Calculated properties

MoW3S5Se3 (Pm, no. 6), neutral sulfur-on-selenium antisite (next to 3 W), 24-atom cell
functional: r2SCAN+rVV10
calculated widest gap near the Fermi level: 1.060 eV
calculated gap between filled and empty levels: 1.060 eV

InGa2AlSb4 (R3m)
functional: r²SCAN
lattice constant a: 4.420 Å
lattice constant c: 43.34 Å
density: 5.220 g/cm³
mean distance to the nearest neighbour: 2.679 Å
shortest distance between two atoms: 2.650 Å

Ti2HfCN2 (Immm), (010) surface, 6.7 Å film
functional: MACE-MPA-0 (machine-learned potential)
surface energy: 1.63 J/m2

δ-hafnium(III) nitride, (001) surface, 6.8 Å film
functional: PBE
density of states within about 0.2 eV of the Fermi level: 0.344 states/eV per atom

GaAlZnSe4 (I-4, no. 82), neutral gallium-on-aluminum antisite, 35-atom cell
functional: PBE
calculated widest gap near the Fermi level: 1.898 eV
calculated gap between filled and empty levels: 1.898 eV

Li2Mg (Cmcm), (100) surface, 12.2 Å film
functional: PBEsol
density of states within about 0.2 eV of the Fermi level: 0.624 states/eV per atom

tetragonal FeZr2, neutral iron self-interstitial, 24-atom cell, Fe-rich
functional: LAK
remark: doubtful: it includes the strain energy of another functional's geometry
defect formation energy: 2.03 eV

calcium dichloride (Fm-3m, no. 225)
functional: LDA
volume: 23.5 Å³/atom
expt.: CaCl2 (Pnnm): volume 28.09 Å³/atom (diffraction)

V2Nb3TaC6 (C2/m, no. 12), (100) surface, 9.2 Å film
functional: r²SCAN
surface energy: 3.07 J/m2

Y3As2P (Immm, no. 71)
functional: MACE-MPA-0 (machine-learned potential)
transverse speed of sound in a polycrystal: 3.219 km/s
elastic Debye temperature: 367.0 K

bcc elemental chromium
functional: PBEsol
lattice constant a: 2.815 Å
expt.: a = 2.89 Å (bcc)

B20 cobalt monogermanide (P213, no. 198), (001) surface, 6.9 Å film
functional: PBEsol
mean distance to the nearest neighbour: 2.335 Å
distance between the film's outermost nuclei: 5.439 Å
shortest distance between two atoms: 2.299 Å